Simulation summary

Formula; Symmetry; System; Method; Remark; Result; measured
potassium tantalate; P4/mmm; N substituting for O (site 1 of 2), biaxial ε∥ = -1% on (001), doping level 1/18; PBE0@PBE; doubtful; calculated maximum gap around the Fermi energy 2.455 eV; undoped KTaO3 (Pm-3m): band gap = 3.5 eV (powder, diffuse reflectance)
ordered MoS1.5Se0.5; Pmn2_1; Cl substituting for S (site 3 of 3), 1-in-12 replacement; PBE+D3(BJ); -; "calculated maximum gap around the Fermi energy 0.463 eV; calculated energy of the lowest unoccupied state relative to the highest occupied state 0.000 eV"; MoS1.5Se0.5 (alloy, P63/mmc): optical gap = 1.79 eV (1 layer, photoluminescence)
rock-salt nickel oxide; -; Al substituting for Ni, 1-in-16 replacement; DFT-PBE; not the ground state; "mean density of states in a window of roughly ±0.4 eV centred on EF 0.492 states/eV per atom; spin polarization P close to the Fermi level -27.39 %; total magnetization of the cell 27.48 μ_B; largest on-site spin moment 1.506 μ_B"; -
V2CaAs2 (11-20); P-3m1; film 7.9 angstroms in thickness; DFT-PBE; -; "mean nearest-neighbor separation 2.500 Å; slab thickness between the outermost nuclei 6.454 Å; separation of the closest pair of atoms 2.156 Å"; -
TaNbV2O10; P1; -; PBEsol0; -; calculated band-gap energy 3.9 eV; -
MoTiS4; P-6m2; In substituting for Ti, 1-in-4 replacement; r²SCAN+D3(BJ); -; mean density of states in a window of roughly ±0.4 eV centred on EF 0.188 states/eV per atom; -
Mo2WTa2 (010); Fmmm; film 9.1 angstroms in thickness; DFT-PBEsol; -; mean density of states in a window of roughly ±0.2 eV centred on EF 0.721 states/eV per atom; -
ZrSc2As2Se2; Pmmm; -; DFT (LDA); -; mean density of states in a window of roughly ±0.4 eV centred on EF 0.364 states/eV per atom; -
MnCoP; Pnma; -; DFT-PBE; -; calculated band-gap energy 0.0 eV; -
FeZrRbAs2; I-4m2; -; DFT-PBEsol; -; volume 25 Å³ per atom; -
α-molybdenum digermanide; -; W substituting for Mo, W doping level: 25%; DFT-PBEsol; -; "cell parameter a 6.332 Å; lattice constant b 3.437 Å; c lattice constant 8.545 Å; mean dopant-site bond length (CN = 9) 2.664 Å; relative change in volume per atom 0.162 %"; -
Al6Tl6Mg17; C2; neutral Tl vacancy (next to 1 Al, 9 Mg and 2 Tl), calculated in a cell of 29 atoms; DFT (LDA); -; mean density of states in a window of roughly ±0.4 eV centred on EF 0.374 states/eV per atom; -